formula & space group & case & theory & calculated energy gap [eV] & measured \\
\hline
ordered ZrIn$_{0.5}$Al$_{0.5}$ & P4/mmm & (100)-plane biaxial strain: +0.5% & hybrid DFT (HSE06) & 0.00 & - \\
digallium pentatelluride & I4/m & under +3.6% shear between [001] and [110] & DFT-PBEsol & 0.76 & Ga2Te5 (I4/m): smallest direct gap 1.36 eV (film, optical absorption corrected for scattering) \\